Computed values

PBEsol run on TlGaTe2 in Ama2 (remark: doubtful: the gap is so narrow that the bands may be inverted) finished: hole eff. mass (directional harmonic avg.) = 0.351 m_0; vs measured: TlGaTe2 (I4/mcm): hole mass = 0.73 m_e (Hall effect analysis)
HSE06 run on MgMnSe2 (magnesium manganese selenide) in P-4m2, +2% (001) biaxial strain finished: net spin moment = 1.25 Bohr magnetons per atom
rVV10 run on C3H20N4O10 in Fmm2 finished: lowest optical-branch frequency at the BZ center (negative for an imaginary mode) = 62.98 cm-1
PBEsol run on Sc5PTe4 in Immm (remark: without LO-TO splitting) finished: top zone-centre optical mode = 361 cm-1
HSE06 run on Al3 Lu2 P3 S3 in Pmm2 finished: theoretical bandgap = 2.50 eV
HSE06 run on Cs2Na2ZrSe4 (cesium sodium zirconium selenide) in C222 finished: theoretical minimum direct energy gap = 3.606 eV
MGGAC run on Pb2 S5 Se3 W2 in P3m1 finished: DOS within ~0.4 eV of EF = 0.377 states/eV per atom
HSE06 run on Al4 As4 In1 Sb1 in I-4m2, +2.4% biaxial (001) strain at constant perpendicular cell length finished: ⟨dNN⟩ = 2.550 Å, minimum first-shell coordination distance d_min of In = 2.656 Å, longest center-to-vertex distance in the In coordination polyhedron = 2.656 Å